Calculations on TiNb3C4 (Cmmm) with r2SCAN yield a phonon-limited resistivity at 300 K along the best direction in r2SCAN, with any correction for spin-orbit coupling of 22.05 μΩ cm.

With r2SCAN, we obtain for CeMgPd (P-62m) a volume of 23.3 Å³/atom. In the lab, it shows a volume of 23.25 Å³/atom (diffraction).